Simulation summary

We ran r²SCAN+D3 on orthorhombic KCN (Pmmn) and found that its a-axis lattice constant is 4.152 Å, its lattice constant b is 6.023 Å and its lattice constant c is 5.289 Å. Experimentally, it has a = 4.187 Å (45 K, time-of-flight neutron powder diffraction, on the paper's own axes).

We ran revPBE+D3 on LiI (Fm-3m) and found that its a-axis lattice constant is 5.810 Å. Measurements on it find a = 6.05 Å (rock-salt).

When hexagonal Laves phase Ru2Gd is calculated with DFT (r2SCAN), the spin moment per Gd atom is 7.18 Bohr magnetons and the spin moment per Ru atom is 0.66 Bohr magnetons.

When strontianite (SrCO3) (Pnma) is calculated with PBE, Reuss's bound, as under hydrostatic pressure, the bulk modulus B_0 is 54 GPa. In experiments on it, the bulk modulus is 59 GPa (strontianite (aragonite type), single crystal, 298 K, adiabatic, aggregate from single-crystal stiffnesses, Brillouin spectroscopy).

We ran PET-MAD (a learned potential that was trained on r²SCAN), at its own relaxed structure and not DFT's on zinc-blende GaAs (F-43m) and found that its enthalpy of formation is -0.44 eV atom⁻¹. In experiments on it, the formation enthalpy is -74 kJ/mol (zincblende).

When Rh (Fm-3m) is calculated with PET-MAD, Reuss's bound at 300 K, on a structure that the potential relaxed and DFT didn't, the bulk modulus B_0 is 231 GPa. Measurements on it find a bulk modulus of 270.4 GPa (300 K).

We ran DFT (r2SCAN) on rhombohedral SbI3 (R-3) and found that its enthalpy of formation is -0.39 eV atom⁻¹. In experiments on it, the formation enthalpy is -100.4 kJ/mol (298 K).

We ran SCAN on argyrodite-type Ag7AsS6 and found that its enthalpy of formation is -0.13 eV atom⁻¹. As measured, Ag7AsS6 (P213) has a formation enthalpy of -0.149 eV per atom (by electromotive force measurements).

We ran revPBE on MgCu2-type Zn2Zr and found that its longitudinal sound velocity is 5.00 km s⁻¹, its shear sound velocity is 2.91 km s⁻¹ and its Debye temperature θ_D is 371 K. In experiments on Zn2Zr (Fd-3m), the Debye temperature is 327 K (cubic Laves phase, MgCu2 type, polycrystal, calorimetric, at 0 K, zero field).

When PbTlI3 (Cmcm) is calculated with hybrid DFT (HSE06), the enthalpy of formation is -0.74 eV atom⁻¹.

We ran revPBE on rock-salt BaSe (Fm-3m) and found that its volume is 38.0 A^3/atom. Measurements on it find a volume of 35.94 Å³/atom (diffraction).

When Bi3O4Cl (C2/c) is calculated with hybrid DFT (HSE06), the enthalpy of formation is -1.19 eV atom⁻¹.

We ran HSEsol on BaLiB9O15 (R-3c) and found that its a-axis lattice constant is 10.934 Å and its lattice constant c is 17.033 Å. As measured, it has a = 10.982, c = 17.067 Å (diffraction).

We ran PBE+D3 on GdIn3 (Pm-3m) and found that its a-axis lattice constant is 4.597 Å. When it is measured, a = 4.61 Å (AuCu3 type, X-ray diffraction).

We ran BEEF-vdW on LuSi (Cmcm) and found that its enthalpy of formation is -0.75 eV atom⁻¹.

We ran B3LYP on LiN3 (C2/m) and found that its a-axis lattice constant is 5.673 Å, its lattice constant b is 3.378 Å, its lattice constant c is 4.984 Å and its lattice angle β is 108.11 degrees. In the lab, LiN3 (C2/m) shows a = 5.627, b = 3.319, c = 4.979 Å (on the paper's own axes).